According to r2SCAN+rVV10, ZnAl2Se4 [Fd-3m] has a formation energy per atom of -0.95 eV atom⁻¹.

At the HSE06, with the vacuum from r2SCAN+rVV10 level, the InOBr(001) surface [Pmmn, no. 59] shows an ionisation energy (IE) of the most stable crystal face calculated with HSE06 of 7.91 eV and an EA (HSE06) of 4.59 eV.

At the r2SCAN level, AcAg [Pm-3m, no. 221] shows a volume of 30.9 A^3/atom.

According to r2SCAN+rVV10, the Ca2PdH4(102) surface [I4/mmm, no. 139] has a surface energy γ of 0.81 J/m2.

According to r2SCAN, with faces that PET-OMat relaxed and DFT didn't, AcS [Fm-3m, no. 225] has a formation energy of a 5 nm nanoparticle (slabs relaxed with an MLIP only) of -2.174 eV atom⁻¹.

At the PBE level, Pt3AgB [P3m1, no. 156] shows a formation energy per atom of -0.12 eV atom⁻¹.

According to r2SCAN+rVV10, YO(NO3) [Pcca] has a crystallographic density D_x of 4.06 g/cm3, an energy relative to competing phases of -24 meV per atom and an energy of cohesion of 5.32 eV atom⁻¹.

At the r2SCAN level, BaPdZn [P4/nmm, no. 129] shows a crystallographic density D_x of 6.49 g/cm3, an energy of cohesion of 3.01 eV atom⁻¹ and a density of states at the Fermi level of 0.452 per eV per atom.

At the PBEsol level, Si: the Si(001) surface with 1 P and 1 H added, and 3 Si removed, structure 68e887 shows an energy difference ΔE with respect to the starting configuration of -0.40 eV.

At the r2SCAN+rVV10 level, cubic perovskite KPaO3 shows a magnetization M of 0.00 μB/atom.

Experimentally, Ba3Al2Si2 (Immm) has a volume of 29.86 Å³/atom (diffraction). According to PBEsol, Ba3Al2Si2 [Immm, no. 71] has a volume of 30.2 A^3/atom.

According to PBE, CsLa2Au3Si3 [P-6m2, no. 187] has a magnetization M of 0.00 μB/atom.

According to r2SCAN, Sc3OsPt2Sn3 [P-62m, no. 189] (remark: the magnetic order is undecided) has a magnetization M of 0.05 μB/atom.

At the r2SCAN level, 850 °C-grown Ge with 10^19.63/cm³ Ga doping shows a log10 p (cm^-3) of 19.63, an acceptor depth of 0.00847 eV and a supersaturation of the dopant of -0.819 eV.

At the r2SCAN level, Pr2Ni3As2P2 [P-4m2] shows a formation energy per atom of -1.03 eV atom⁻¹.

According to r2SCAN, SrAg2Cl4 [I422, no. 97] has a formation energy per atom of -1.51 eV atom⁻¹.

According to r2SCAN, rutile NiF2 has a Wulff-averaged surface energy of 0.83 J/m2, a largest {hkl} Wulff area fraction of 46 %, a flatness of the Wulff polyhedron of 1, an elongation of the equilibrium crystal habit of 1.11, a sphericity (Wulff construction) of 0.92 and an energy of formation of a 5 nm nanocrystal of -2.181 eV atom⁻¹.

At the r2SCAN+U level, the neutral point defect V_{O} in Na2FeO4 [Cmcm, no. 63] (μ_O at the O-rich limit) shows a defect formation enthalpy ΔH_f of 0.95 eV.

According to r2SCAN+rVV10, the ThBi2(111) surface [P4/nmm, no. 129] has a work function of 4.10 eV.

At the r2SCAN level, Hf2V2AsP [Cmmm, no. 65] shows a volume of 15.6 A^3/atom.

According to LDA, TiC/HfO2 (2.1 nm)/SiO2 (0.5 nm) gate stack with 3 vacancies in the oxygen plane, 4 vacancies in the contact plane and 3 N plus 1 O in the second plane has a threshold voltage of -0.0804 V, a log10 of the gate leakage current density of -2.39 A/cm², a channel sheet carrier density of 14.2 10¹²/cm², an effective work function of 4.12 eV and a work of separation per unit area of 11.4 J/m2.

According to r2SCAN, RbLaPt4 [R-3m, no. 166] has a magnetization M of 0.00 μB/atom.

According to r2SCAN+rVV10, LaBN2 [R-3m] has a crystallographic density D_x of 4.43 g/cm3 and an energy of cohesion of 6.53 eV atom⁻¹.

At the HSE06 level, Cs3SbO4 [Pmmn] shows a computed bandgap energy of 4.53 eV.